* hexagonal Nb3NiSe6 [P6_322]: SCAN (remark: not the ground state) density of states within about 0.4 eV of the Fermi level 0.374 states/eV per atom, spin polarisation near the Fermi level 13.73 %, largest spin moment on one atom 1.110 μB
* rhombohedral ordered Hg0.5Zn0.5Se [R3m]: r2SCAN+rVV10 calculated smallest direct gap 0.213 eV
* tetragonal ordered Ta0.5Nb0.5C [P4/mmm], -0.75% strain applied along the [110] axis: WC calculated band gap 0.0 eV
* hexagonal Al (aluminum) [P6/mmm]: PBE density of states at the Fermi level 0.455 states/eV per atom, energy relative to the fcc structure 114.9 meV/atom
* CuNi3In2 [P-6m2], +1% biaxial strain in the (0001) plane: PBEsol volume 16 Å³ per atom
* Sc2GaAlO6 [P-6m2]: PBE (remark: doubtful: it includes the strain energy of another functional's geometry) formation energy -2.9 eV per atom
* In6GaP5As2 [I4mm], +2.4% biaxial strain in the (001) plane: r2SCAN (remark: doubtful: the average over energy may be far from the value at the Fermi level itself, and can even change the other way) density of states within about 0.4 eV of the Fermi level 0.438 states/eV per atom
* rock salt zirconium carbide [Fm-3m]: SevenNet-l3i5 (machine-learned potential) volume 13 Å³ per atom [measured: volume 12.98 Å³/atom (298 K, diffraction)]
* orthorhombic TaNb2Fe3Si3 [Ima2]: PBE net magnetic moment 0.0 μB per atom
* tetragonal NaLaZr2O6 [P4/mmm]: PBEsol density 5.324 g/cm³, mean distance to the nearest neighbour 2.207 Å, lattice constant a 4.066 Å, lattice constant c 8.306 Å, mean distance from the Zr site to its 6 nearest neighbours 2.064 Å
* trigonal TaVS2Se2 [P3m1]: PET-OMat-S (machine-learned potential) (remark: doubtful: it includes the strain energy of another functional's geometry) formation energy -0.8 eV per atom
* Mo3InTe3 [P63/m], +1.5% biaxial strain in the (0001) plane: r2SCAN energy relative to the unstrained cell 1.934 meV/atom, mean in-plane stress, positive in tension 0.760 GPa